Crystal	Space group	System	Theory	Remark	Result	experiment
orthorhombic La2(SeO3)3	Pnma	-	r2SCAN	-	V/N 15.4 Å³ per atom	volume = 15.13 Å³/atom (300 K, diffraction)
rhombohedral LuSbTe3	R-3m	-	HSE06	-	calculated direct gap Eg^dir 1.07 eV	-
cubic AcHO	F-43m	temperature: 300, mass of: H, mass: 19.0	Boltzmann equation in r²SCAN, with H's mass set to 19	-	off-diagonal share of the phonon thermal conductivity at room temperature from r2SCAN Boltzmann transport with one atomic species assigned a different mass 0.76 %; Γ_4ph/Γ_total of heat-carrying phonons at room temperature (r2SCAN, BTE, mass of one element changed) 5.1 %; phonon MFP at 50% κL accumulation at room temperature from the r2SCAN BTE with the atomic mass of one element modified 206.3 nm; lattice thermal conductivity along the a axis at room temperature from the Boltzmann transport equation in r2SCAN with the atomic mass of one element changed 15.35 W/m·K; κL along b at room temperature (r2SCAN, phonon BTE, modified mass for one element) 15.35 W/m·K; c-axis lattice thermal conductivity at room temperature from the Boltzmann transport equation in r2SCAN with the atomic mass of one element altered 15.35 W/m·K	-
Pd7Au2O10	P-1	(11-3) surface	r2SCAN	-	surface energy per unit area 1.14 J m⁻²	-
monoclinic Y3SbTe6	C2/m	-	r²SCAN+rVV10	without LO-TO splitting	maximum zone-center phonon frequency (no LO-TO splitting) 185 cm⁻¹	-
orthorhombic La2BiO2	Ibam	temperature: 300, bands: hse06	Boltzmann transport at a constant relaxation time (r²SCAN's bands fitted to HSE06's, with spin-orbit coupling)	-	thermopower of the undoped material at room temperature 145 uV/K	-
tetragonal Ca4Pd	I4/mmm	-	r2SCAN	-	ΔHf -0.31 eV atom⁻¹	-
tetragonal PaSn4	P4/mmm	-	PBEsol	-	ΔHf -0.26 eV atom⁻¹	-
rhombohedral Ba4Pt9Au3	R-3m	-	r2SCAN	-	net magnetization 0.00 Bohr magnetons per atom	-
monoclinic Cu3VO4	Pc	temperature: 300	Boltzmann equation in PET-MAD, on a structure that the potential relaxed and DFT didn't	-	average phonon broadening relative to mode frequency at room temperature from the BTE with a machine-learning force field 13.01 %	-
tetragonal ZrHgCd2	P4/mmm	-	linear response in r²SCAN	-	electron-phonon coupling strength 0.45	-
tetragonal RaPbO3	I4/mcm	-	HSE06 with spin-orbit coupling	-	Eg (HSE06+SOC) 0.00 eV; E_inv (HSE06, negative for inverted bands) 0.07 eV	-
rhombohedral Cd6InSb4I3	R3	-	r2SCAN	-	calculated direct gap Eg^dir 0.93 eV	-
TaS2	P63mc	-	optB86b-vdW	-	V/N 19.5 Å³ per atom	TaS2 (Fmm2): volume = 35.06 Å³/atom (diffraction)
triclinic K2Mg3Te4	P1	-	r²SCAN+rVV10	-	highest piezoelectric coupling k² for thickness-shear vibration 0.7 %; highest e31,f of a substrate-clamped film 0.11 C m⁻²; max. harvester FoM e31,f²/ε 0.2 GPa	-
MoBO3	R-3c	-	r²SCAN+U	-	ΔHf -2.38 eV atom⁻¹	-